DFT results

formula  space group  case  experiment  theory  remark  calculated band gap Eg [eV]
PdPtSe4  #14  +4.5% biaxial strain in the (001) plane  -  M06-2X  doubtful  2.35
CdI2-type SnSe2  -  +1.5% shear strain between [11-20] and [1-100]  unstrained SnSe2 (P-3m1): band gap 1.0 eV  HSE06+D3  -  1.36
SnZnCu2Se4  #121  -  SnZnCu2Se4 (tetragonal (kesterite or stannite), I-4): band gap 0.95 eV (300 K, spectroscopic ellipsometry)  HSE06  -  0.61
HgGa2S2Se2  C2  -  -  evGW0@r2SCAN  -  2.45
CuFr4Br3  #65  -  -  HSE06  -  2.46
AlGa2BN4  #156  -  -  HSE06  -  4.28
α-PbO2-type SnO2  -  +5.4% shear strain between [010] and [100]  SnO2 (Pbcn): band gap 3.74 eV (film, optical transmission)  TASK  -  2.90
YCoAl5  P4/mmm  on the lattice of ScCoAl5  -  r2SCAN+rVV10  -  0.00
In2Cu  #129  on the lattice of AuIn2  -  LDA  -  0.00
Mo2W2SSe7  #156  -  -  HSE06  -  0.92
Cd4RbP2As  #166  -  -  HSE06  -  0.56
Zn2NaRbP2  #164  -  -  r2SCANh+SOC  -  1.78